At the PBE+D3 level, the (11-20) face of 1H-CaAlSi (4.2 Å thick layer) shows a DOS near EF (about ±0.2 eV) of 1.023 states/eV per atom.

At the rev-vdW-DF2 level, Bi substituting for Pt in TiPtSe2Te2 [P-3m1] (1 in 4) shows a DOS near EF (about ±0.4 eV) of 0.632 states/eV per atom, a M_tot per cell of 0.002 μB and a maximum atom-resolved spin moment of 0.001 μB.

According to DFT (PBE), N substituting for P in Al2PAs [P-4m2] (1 in 8) (remark: doubtful: it includes the strain energy of another functional's geometry) has a substitution energy E_sub of 0.07 eV.

According to PET-MAD-S 1.6 (machine-learned potential), Hf3ScN4 [Pm-3m] has a cell volume per atom of 11.5 Å^3/atom.

According to DFT (PBE), the (001) face of BaNi2As2 [C2/m] (11.9 Å thick layer) has a mean NN distance of 2.518 angstrom, an extent of the slab's atomic coordinates along the surface normal of 10.82 angstrom and a shortest interatomic distance of 2.289 angstrom.

According to DFT (PBE), the (001) surface of HfP [Fm-3m] (13.1 Å film) has a DOS near EF (about ±0.2 eV) of 0.483 states/eV per atom.

At the r²SCAN+D3(BJ)-ATM level, NbN [I4_1md] shows a cell volume per atom of 10.8 Å^3/atom. In experiments on NbN (Fm-3m), the volume is 10.50 Å³/atom (diffraction).

At the DFT (PBEsol) level, a neutral Zn vacancy in wurtzite ZnSe [P63mc] (36-atom cell, Se-rich) shows a formation enthalpy of 1.81 eV.

At the PET-OMAD-S (machine-learned potential) level, the (100) face of ordered Zr0.5Ti0.5Si [Pmn2_1] (3.7 Å thick layer) shows a specific surface energy of 2.09 J m-2.

At the DFT (PBE) level, ordered BaSe0.5S0.5 [P4/mmm] shows a θD from elastic constants of 225.6 K.

According to SevenNet-0 (machine-learned potential), ordered Hf1.5Zr0.5MoN3 [R3] has a cell volume per atom of 11.3 Å^3/atom.

According to r2SCAN meta-GGA, an indium-on-germanium substitution in LT-TiPtGe (sublattice concentration 1/8) (remark: doubtful: the moment doesn't fit the electron count, so bands are partly filled on this k-mesh) has a M_tot per cell of 0.647 μB and a maximum atom-resolved spin moment of 0.173 μB.